Formula; Space group; System; Theory; Remark; Total magnetic moment per atom [μB/atom]; measured
Gd2ThFe9; R3m; -; PBEsol+U; -; 2.51; -
Li6VBr4Cl4; I4/mmm; -; PBE; -; 0.20; -
Co2B; I4/mcm; -; PBEsol; -; 0.58; saturation moment per atom = 0.5222 μB (single crystal, easy-axis spontaneous magnetization from Arrott-Belov plots)
Fe4Ni; C2/m; (100) surface, 17.5 Å film; PBE; -; 2.24; -
Mn6MgInC2; Fm-3m; -; PBEsol; -; 0.95; -
L12 FePd3; Pm-3m; (111) surface, 4.5 Å film; PBE; -; 1.05; -
NiFe; R-3m; (10-11) surface, 8.5 Å film; PBEsol; -; 1.64; -
TiVMo2O8; P-1; -; RPBE; -; 0.08; -
MnAlGe; -; (100) thin film, ca. 10 Å thick, outermost manganese exchanged for sodium; PBE+rVV10L; -; 0.47; -
Mn3Si; Fm-3m; (110) surface, 5.9 Å film; PBEsol; doubtful; 0.50; -
Co2Pd; -; (001) thin film, ~12 Å thick ({110} of the parent cubic lattice); PBEsol; -; 1.31; -
Co2C; Pnnm; (100) surface, 10.8 Å film; WC; -; 0.23; -